We ran DFT-PBEsol on K2CdGeSe4 [I-42m] (remark: without LO-TO splitting) and found that its ω_max(Γ) is 268 cm-1.

We ran DFT-PBEsol on the (100) surface plane of monoclinic AuI₃Na [C2/m] (film thickness 11.0 Å) and found that its ionization potential (IP) is 5.52 eV.

When the (100) surface plane of orthorhombic AlGa₂Hf₂ [Fdd2] (film thickness 7.0 Å) is calculated with HSE03, the theoretical band-gap energy is 0.00 eV.

When rock-salt CdTe [Fm3̄m] is calculated with MACE-MPA-0 (machine-learned potential), the compression modulus is 44 GPa. Measurements on CdTe (Fm-3m) find a bulk modulus of 68.7 GPa (6-coordinate, high-pressure phase).

We ran PET-OMAD-S (machine-learned potential) on neutral antisite rhodium on the ruthenium sublattice (RhRu) in tetragonal Rh₃Ru [I4/mmm] (32-atom cell, Rh-rich growth conditions) and found that its E_form is -0.05 eV.

We ran PBEsol+DMFT on the (100) surface plane of orthorhombic AuNiSn₂ [Pmmn] (film thickness 3.8 Å) and found that its largest long-lived d-shell local moment in the paramagnetic state is 0.080 μB, its maximum instantaneous local moment of a d shell is 0.966 μB and its quasiparticle mass enhancement factor m*/mb is 1.200.

We ran DFT-HSE06 on cubic NTaTi₃ [Pm3̄m] and found that its DOS within ~0.4 eV of EF is 0.424 states/eV per atom.

When the (100) surface plane of orthorhombic CoY₃ [Pnma] (film thickness 6.9 Å) is calculated with MS1, the DOS within ~0.2 eV of EF is 0.820 states/eV per atom.

When monoclinic NbSi₄Ti [C2/m] is calculated with DFT (LDA), the theoretical band-gap energy is 0.00 eV.

We ran DFT-r2SCAN on the (112̄0) surface plane of trigonal AuIn₂NiPd [P3m1] (film thickness 8.7 Å) and found that its E_surf is 1.04 J m⁻².

When Sb substituting for P (4-fold site) in Eu3Cu2Zn2P4 [P-3m1] (1 in 12) is calculated with DFT-PBEsol, the DOS within ~0.4 eV of EF is 1.742 states/eV per atom, the DOS spin polarization near EF is 94.88 %, the net magnetic moment of the simulation cell (spin only) is 62.98 μB and the largest on-site spin moment is 6.769 μB.

When orthorhombic CeSi [Pnma] is calculated with DFT-PBEsol, the volume per atom is 22.3 Å^3/atom. Measurements on it find a volume of 24.42 Å³/atom (diffraction).